formula & symmetry & case & functional & remark & net magnetic moment [μB/atom] & measured \\
\hline
tetragonal Cd$_{3}$Mn$_{2}$SeTe$_{4}$ & I-4m2, tetragonal & - & r²SCAN & not the ground state & 1.00 & - \\
Cu3Au-type VPt$_{3}$ & - & - & GAM & doubtful & 0.30 & saturation moment per atom 0.0253 μB (Cu3Au type, atomically ordered) \\
tetragonal TiCu$_{2}$Pd & P4/mmm, tetragonal & - & HISS & - & 0.48 & - \\
trigonal CaMn$_{2}$P$_{2}$ & P-3m1, trigonal & - & DFT-LDA & - & 0.81 & - \\
orthorhombic iron monoboride & Cmcm, orthorhombic & +2.25% shear strain between [100] and [001] & r2SCAN+rVV10 & - & 0.96 & FeB (Pnma): net moment 0.55 μB/atom (from magnetic isotherms, on a polycrystal) \\
rhombohedral TiVMo$_{2}$O$_{6}$ & R3, rhombohedral & +1.2% biaxial strain in the (0001) plane & HSE & doubtful & 0.30 & - \\
NiGaP & F-43m & on the lattice of NiAlP & DFT-LDA & - & 0.00 & - \\
tetragonal BaEu$_{4}$Li & P4/mmm, tetragonal & - & r²SCAN & - & 5.33 & - \\
tetragonal YMn₂Sn₂ & I4/mmm & - & HSE & not the ground state & 1.62 & - \\
VAu & P4/nmm & at 16 GPa & r2SCAN-L & - & 0.38 & - \\
orthorhombic Mg$_{2}$NiO$_{3}$ & Immm, orthorhombic & -0.5% uniaxial strain along [100] & GGA-PBEsol & - & 0.00 & - \\
trigonal ZrV$_{5}$O$_{3}$ & P31m, trigonal & on the lattice of ZrAg5O3 & r²SCAN & - & 1.24 & - \\